Simulation summary

## Hf4C3N [R-3m], -2.4% equibiaxial strain in (11-20)
PET-OMat-S (machine-learned potential) results
volume: 12 Å³/atom

## HfZr2Ti3N6 [Cm], +3% equibiaxial strain in (001)
r2SCAN meta-GGA results
lattice constant a: 16.64 Å
lattice constant b: 3.219 Å
lattice constant c: 5.363 Å
density: 7.249 g/cm³
mean distance to the nearest neighbour: 2.158 Å
shortest distance from N to its first shell of neighbours: 2.079 Å

## Co2Ni5 [Immm], ε_[100] = +2%, uniaxial
PET-OMat-S (machine-learned potential) results
volume: 11 Å³/atom

## HgAl5 [P2/m]
MACE-MPA-0 (machine-learned potential) results
volume: 18 Å³/atom

## NbCo [P-6m2]
DFT-LDA results
net magnetic moment: 0.2 μB/atom

## Cd [I4/mmm]
optB88-vdW results
volume: 24 Å³/atom
observed: Cd (P63/mmc): volume 21.59 Å³/atom (diffraction)

## FePtB [Fmmm]
r2SCAN meta-GGA results
computed band gap: 0.0 eV

## SnSi7C8 [P3m1], +0.8% equibiaxial strain in (0001)
DFT (PBE) results
computed band gap: 1.0 eV

## t-HfO2, shear strain of +3% between the [001] and [100] directions
PET-OMat-S (machine-learned potential) results
lowest optical phonon at the zone centre (negative if imaginary): 56.15 cm⁻¹

## Sr7FeIr2O12 [R32]
PBE+U results
net magnetic moment: 0.2 μB/atom

## LaAlP2 [P3m1]
HSE06 hybrid DFT results
computed smallest direct gap: 1.581 eV

## Tl2CO [P3m1], using the In2CO cell parameters
DFT (PBE) results
mean distance to the nearest neighbour: 2.214 Å
mean distance from the Tl site to its 4 nearest neighbours: 2.235 Å